Calculated properties

In the lab, AgInTe2 (I-42d) shows a volume of 33.02 Å³/atom (diffraction). Calculations on chalcopyrite silver indium telluride with r2SCAN meta-GGA yield an average volume per atom of 34.1 Å³/atom. Calculations on Sc2InSe (R-3m) with OFR2 (remark: doubtful: it includes the strain energy of another functional's geometry) yield a formation energy per atom of -1.07 eV/atom. With MS2, we obtain for Ti2GaC MAX phase (+2.4% strain applied along the [0001] axis) a N(E) within ~0.2 eV of EF of 0.329 states/eV per atom. With LAK, we obtain for Mg2SnSiN4 (I-42m) a computed lowest direct band-gap energy E_dir of 2.635 eV.